Simulation summary

When unstrained Bi2Se3 (R-3m) is measured, the density is 7500 kg/m³. When unstrained Bi2Se3 (rhombohedral, R-3m) is measured, a = 4.14, c = 28.701 Å (300 K, hexagonal setting, powder XRD). We ran HSE06+D3 on rhombohedral Bi₂Se₃ (uniaxially strained by +0.5% along [112̄0]) and found that its unit-cell parameter c is 29.45 angstrom, its ρ_calc is 7.458 g/cm3, its mean NN distance is 2.884 angstrom, its shortest Se–X distance (X in the first shell) is 2.838 angstrom, its first-shell Se bond distance (max.) is 3.070 angstrom and its ⟨ε_⊥⟩ is -0.159 %.
We ran r²SCAN on BaRhO₆Cl (P312, #149) and found that its unit-cell parameter c is 5.754 angstrom.
When VMoNi8 (P4/m) (-0.8% uniaxial strain along [100]) is calculated with r²SCAN, the unit-cell parameter c is 3.499 angstrom, the ρ_calc is 9.277 g/cm3, the mean NN distance is 2.473 angstrom, the shortest Ni–X distance (X in the first shell) is 2.462 angstrom, the first-shell Ni bond distance (max.) is 2.547 angstrom and the ⟨ε_⊥⟩ is 0.307 %.
We ran PBEsol on Na₂LiSbSe₄ (I4̄, #82) (remark: doubtful) and found that its unit-cell parameter c is 7.985 angstrom.
We ran HSE06 on Li₂RaGeSe₄ (I4̄2m, #121) (uniaxially strained by -2.4% along [100]) and found that its unit-cell parameter c is 8.732 angstrom, its ρ_calc is 4.909 g/cm3, its mean NN distance is 2.543 angstrom, its shortest Ra–X distance (X in the first shell) is 3.344 angstrom, its first-shell Ra bond distance (max.) is 3.524 angstrom and its ⟨ε_⊥⟩ is 0.877 %.
We ran r²SCAN on AgCuTeO4 (I-4) (remark: doubtful: two programs disagree under PBEsol) and found that its unit-cell parameter c is 5.949 angstrom and its mean Te-site bond distance (CN = 4) is 1.865 angstrom.
We ran r2SCAN+D3(BJ) on C₂H₆Hg (P2₁/c, #14) (remark: doubtful) and found that its unit-cell parameter c is 7.397 angstrom.
When SrMg₂Ir₄Si₄ (I4̄2m, #121) (uniaxially strained by -1% along [100]) is calculated with r²SCAN, the unit-cell parameter c is 8.088 angstrom, the ρ_calc is 8.618 g/cm3, the mean NN distance is 2.460 angstrom, the shortest Si–X distance (X in the first shell) is 2.282 angstrom, the first-shell Si bond distance (max.) is 2.444 angstrom and the ⟨ε_⊥⟩ is 0.259 %.
As measured, C10H4F2O2S (Pnma) has c = 3.708 Å (single crystal, 120 K, single-crystal X-ray diffraction, on the paper's own axes). We ran HSE06+D3 on C₁₀H₄F₂O₂S (Pnma, #62) (remark: doubtful: two programs disagree under rVV10) and found that its unit-cell parameter c is 3.777 angstrom.
When Ta₂WCo₉ (R3m, #160) (under biaxial strain of +1% in the (101̄0) plane) is calculated with r²SCAN, the unit-cell parameter c is 18.69 angstrom, the ρ_calc is 12.77 g/cm3, the mean NN distance is 2.462 angstrom, the shortest Ta–X distance (X in the first shell) is 2.536 angstrom, the first-shell Ta bond distance (max.) is 2.614 angstrom and the lattice strain perpendicular to the (101̄0) planes is -0.711 %.
When unstrained Cu2HgGeS4 (stannite, I-42m) is measured, a = 5.49, c = 10.55 Å (300 K). When unstrained Cu2HgGeS4 (tetragonal, low-temperature modification, I-42m) is measured, the density is 5.5339 g/cm³ (X-ray density). We ran HSE06 on stannite Cu₂HgGeS₄ (I4̄2m, #121) (under biaxial strain of -2% in the (100) plane) and found that its unit-cell parameter c is 10.39 angstrom, its ρ_calc is 5.526 g/cm3, its mean NN distance is 2.293 angstrom, its shortest Hg–X distance (X in the first shell) is 2.555 angstrom, its first-shell Hg bond distance (max.) is 2.555 angstrom and its lattice strain perpendicular to the (100) planes is 2.443 %.
We ran PBEsol on NbWFe₂Co₈ (P4̄m2, #115) (under biaxial strain of +1.5% in the (100) plane) and found that its unit-cell parameter c is 13.19 angstrom, its ρ_calc is 10.26 g/cm3, its mean NN distance is 2.406 angstrom, its shortest Co–X distance (X in the first shell) is 2.234 angstrom, its first-shell Co bond distance (max.) is 2.374 angstrom and its lattice strain perpendicular to the (100) planes is -1.195 %.